## ordered Cd0.5Zn0.5S (space group No. 115), (001) plane strained biaxially by -2.4%
Stillinger-Weber (force field) results
volume: 21.6 A^3/atom

## indium gallium nitride (In2GaN3) (space group No. 71)
PET-OMat-S+D3(BJ) (machine-learned potential) results
remark: without LO-TO splitting
ω_max(Γ): 535 cm-1

## HfSiC2 (space group No. 115), +1.5% equibiaxial strain in (001), other strain components zero
DFT-r2SCAN results
remark: doubtful: the gap is so narrow that the bands may be crossed or inverted
calculated bandgap energy: 0.09 eV

## WC-type zirconium monotelluride
DFT-PBEsol results
a-axis length: 3.736 Å
c-axis lattice parameter: 3.854 Å
ρ: 7.799 g cm⁻³
average nearest-neighbour interatomic distance: 2.893 Å
observed: a = 3.76, c = 3.86 Å (powder)

## L12 PdCu3 (space group No. 221)
optB86b-vdW results
calculated bandgap energy: 0.00 eV
observed: PdCu3 (Fm-3m): band gap 0 eV (a metal, no gap)

## TaN (space group P-62m)
DFT-PBEsol results
resistivity ρ at 300 K: 10.6 μΩ cm
observed: resistivity 128 μΩ cm (ε)

## PbGaSiH (space group P3m1)
DFT-PBE results
formation energy: 0.27 eV atom⁻¹

## Ag-Al compound AgAl (space group No. 187)
DFT-PBE results
softest optical mode frequency at q = 0 (negative if unstable): 125.6 cm-1

## B2 VRu (space group Pm-3m)
PET-OMAD-S (machine-learned potential) results
volume: 13.1 A^3/atom
observed: volume 13.50 Å³/atom (diffraction)

## L10 PtZn (space group P4/mmm)
PET-OMAD-S (machine-learned potential) results
volume: 13.9 A^3/atom
observed: volume 14.40 Å³/atom (diffraction)

## ordered Sc0.5Al0.5N (space group No. 115)
DFT-r2SCAN results
calculated bandgap energy: 2.58 eV

## BeCdSSe (space group No. 156)
DFT-PBEsol results
remark: without LO-TO splitting
ω_max(Γ): 514 cm-1